Computed values

Ge4Si (Imma), -2.25% biaxial strain in the (010) plane; Tersoff (force field); energy relative to the unstrained cell 13.41 meV/atom; mean in-plane stress, positive in tension -4.482 GPa
Y2NBr3 (#72), P = 1.5 GPa; PBE0@PBE; theoretical band gap 4.93 eV
MoTaN2 (#164); BLYP; formation energy -0.58 eV/atom
iron(II) selenide, atomically thin sheet, biaxially strained in plane by -1.5%; PBE (remark: doubtful); mean distance to the nearest neighbour 2.300 Å; height between the outermost atoms 2.835 Å; shortest distance from Fe to its first shell of neighbours 2.300 Å; longest distance from Fe to its first shell of neighbours 2.562 Å
ZrGeSiO6 (P2); PBE; volume 18.7 Å³/atom
ordered GaSb0.75P0.25 (#215), -0.5% equibiaxial strain in (001); optB88-vdW; density of states within about 0.2 eV of the Fermi level 0.019 states/eV per atom
Hg3Se2Te (#186); r2SCAN; density 7.755 g/cm³; mean distance to the nearest neighbour 2.709 Å; lattice constant a 4.469 Å; lattice constant c 21.97 Å; mean distance from the Hg site to its 4 nearest neighbours 2.742 Å
Nb3CN2 (#12), -0.75% equibiaxial strain in (001); PBEsol; volume 10.6 Å³/atom
FeMnSr2O6 (#123), +1.5% equibiaxial strain in (001); PBE (remark: doubtful); density of states within about 0.2 eV of the Fermi level 0.142 states/eV per atom; spin polarisation near the Fermi level 28.88 %
MoSSe, atomically thin sheet, biaxially strained in plane by -1%; GFN1-xTB (tight binding) (remark: without LO-TO splitting); highest zone-center phonon 382 cm-1
cubic perovskite YAlO3 (Pm-3m); PBEsol (remark: without LO-TO splitting); highest zone-center phonon 789 cm-1
GaHgSeTe (#123); r2SCAN; volume 24.7 Å³/atom
zinc-blende InSb (F-43m); PBEsol+D3(BJ); Vickers hardness (empirical estimate) 3.233 GPa; longitudinal speed of sound in a polycrystal 3.603 km/s; transverse speed of sound in a polycrystal 1.925 km/s; elastic Debye temperature 197.6 K [measured: Vickers hardness = 2.2 GPa (sphalerite, 50 g load), longitudinal speed of sound = 3.4 km/s, transverse speed of sound = 1.91 km/s (293 K), Debye temperature = 200 K (zincblende, 0 K)]
antimony sulfide, atomically thin sheet; PBE; electron affinity 4.40 eV
NiCo4Fe (#156), +0.5% equibiaxial strain in (0001); r2SCAN; theoretical band gap 0.00 eV
theta-aluminum oxide; SevenNet-l3i5 (machine-learned potential); volume 9.6 Å³/atom [measured: volume = 9.37 Å³/atom (diffraction)]
In2SiF6 (#225); r2SCAN; density 4.110 g/cm³; mean distance to the nearest neighbour 1.991 Å; lattice constant a 8.438 Å; mean distance from the In site to its 12 nearest neighbours 3.011 Å
NiCdO4 (Imma), at 6 GPa; LDA; density of states within about 0.4 eV of the Fermi level 0.238 states/eV per atom
GeMo2SnTe6 (#146); LDA (remark: doubtful: it includes the strain energy of another functional's geometry); formation energy 0.15 eV/atom
Cr4Er3Ge4 (#71); PBE; lattice constant a 4.284 Å; lattice constant b 6.855 Å; lattice constant c 13.77 Å
AlCuAg2 (#156), -0.8% [11-20] uniaxial strain; PBEsol (remark: doubtful); mean Fermi velocity 9.310 10⁵ m/s
Sc3InO6 (#8); PBEsol; volume 12.2 Å³/atom
Ti4C3 (#160); PBEsol; formation energy -0.81 eV/atom
ordered Ta0.5Nb0.5Ir (#123); PBEsol (remark: without LO-TO splitting); highest zone-center phonon 226 cm-1